DFT results

formula	space group	system	functional	remark	result	expt.
CdAsSe3	R-3	-	rVV10	-	m$_{e}$* 0.12 m_0	-
Ca$_{4}$MgTe$_{4}$S	Immm	-	PBEsol	-	average ε$_{∞}$ 6.819; long-wavelength index of refraction (isotropic average) 2.611	-
Hg$_{7}$S$_{2}$Se$_{2}$Te$_{3}$	C2/m	-	HSE06	-	calculated band-gap energy 0.00 eV	-
HfLuB4	Pmmm	-	PBEsol	without LO-TO splitting	highest Γ-point phonon frequency 808 1/cm	-
WMoSi2C4	P3m1	+2% uniaxial strain along [0001], other dimensions held	PET-OMat-S (machine-learned potential)	-	lowest zone-center optical phonon frequency (negative if imaginary) 56.13 1/cm	-
ZrScRh$_{10}$	C2/m	-	MACE-MPA-0 (machine-learned potential)	-	E$_{f}$ -0.40 eV/atom	-
Pb$_{2}$ZnSSe$_{2}$	Imm2	-	LDA	-	E$_{f}$ -0.47 eV/atom	-
fluorite-type CoSi2	Fm-3m	-	PBEsol+DMFT	-	largest local d moment surviving at long times in the paramagnet 0.000 μB; largest instantaneous d-electron local moment 1.273 μB; quasiparticle mass renormalization 1.107	-
Mo$_{2}$SnN	P6$_{3}$/mmc	-	PBEsol+DMFT	-	largest local d moment surviving at long times in the paramagnet 0.142 μB; largest instantaneous d-electron local moment 1.758 μB; quasiparticle mass renormalization 1.133	-
ordered NaBr$_{0.75}$I$_{0.25}$	Pm-3m	-	PET-OMAD-S (machine-learned potential)	-	bulk modulus K 20 GPa	-
WMoTe3Se	Cm	-	r2SCAN+rVV10	-	ρ 8.402 g/cm3; average nearest-neighbour interatomic distance 2.662 angstrom; average distance from Te to its 3 nearest neighbors 2.715 angstrom	-
Ti$_{3}$C$_{2}$Si MAX phase	-	-	r2SCAN	-	E$_{f}$ -0.97 eV/atom	-
In$_{2}$Al$_{4}$N$_{3}$P$_{3}$	Cm	-	PBE0	-	calculated band-gap energy 1.68 eV	-
Au2InGaO4	Pmma	-	PBEsol	-	cell volume per atom 13.3 Å^3/atom	-
Cu$_{3}$TaS$_{2}$Te$_{2}$	Cmm2	-	DSH	-	calculated band-gap energy 2.21 eV	-
NaLuO$_{2}$	P6$_{3}$/mmc	+2% [1-100] uniaxial strain	B1WC	-	calculated smallest valence-to-conduction band gap at the same k-point 4.901 eV	-
Li$_{2}$ZnGeTe$_{4}$	I-4	-	HSE06	-	E$_{f}$ -0.63 eV/atom	-
nickel(II) orthosilicate spinel	-	-1.6% biaxial strain parallel to (110)	SevenNet-0 (machine-learned potential)	without LO-TO splitting	highest Γ-point phonon frequency 797 1/cm	unstrained Ni2SiO4 (spinel, Fd-3m): highest zone-centre phonon = 849 cm⁻¹ (Raman)
BaFeRhP$_{2}$	I-4m2	+1% [001] uniaxial strain	PBEsol	-	electronic density of states near the Fermi level (within about 0.2 eV) 0.444 states/eV per atom; E$_{strain}$ 0.607 meV atom⁻¹; stress along the uniaxial loading direction (positive for tension) 1.036 GPa	-
LiCuSc$_{2}$S$_{4}$	I-42m	-	r2SCAN	-	cell volume per atom 21.7 Å^3/atom	-
ordered Sn$_{0.5}$Ge$_{0.4}$Si$_{0.1}$	Imm2	at 6 GPa	PET-OMat-S (machine-learned potential)	-	lowest zone-center optical phonon frequency (negative if imaginary) 19.26 1/cm	-
MgScPdNi	F-43m	-	r2SCAN	-	E$_{f}$ -0.56 eV/atom	-
ordered PtS$_{1.75}$Te$_{0.25}$	R3m	-	PET-MAD-S 1.6 (machine-learned potential)	-	lowest zone-center optical phonon frequency (negative if imaginary) 84.39 1/cm	-
NbHf2SiC4	P3m1	-	r2SCAN	-	E$_{f}$ -0.21 eV/atom	-
CuPdAs	P4/nmm	-	PET-MAD-S 1.6 (machine-learned potential)	doubtful: the cell is unstable against strain in DFT	bulk modulus K 130 GPa	-
LaAuSTe	R-3m	-	rVV10+SOC	-	electronic density of states near the Fermi level (within about 0.2 eV) 0.028 states/eV per atom	-
Zr$_{2}$CN	Pmma	-	r2SCAN+SOC	-	cell volume per atom 12.5 Å^3/atom	-
MgCdSSe	R3m	-	HSE06	-	cell volume per atom 25.8 Å^3/atom	-
barium metaniobate (BaNb$_{2}$O$_{6}$)	C2/m	-2.4% [001] uniaxial strain	r2SCAN	-	E$_{strain}$ 3.955 meV atom⁻¹; stress along the uniaxial loading direction (positive for tension) -3.477 GPa	-
TiTaRu4Al2	P4/mmm	-	PET-OMAD-S (machine-learned potential)	-	lowest zone-center optical phonon frequency (negative if imaginary) 142.8 1/cm	-
La4NiPt3Si4	C2	-	r2SCAN	-	lowest zone-center optical phonon frequency (negative if imaginary) 65.12 1/cm	-
CsKSe	P4/nmm	-	DSH	-	calculated band-gap energy 3.94 eV	-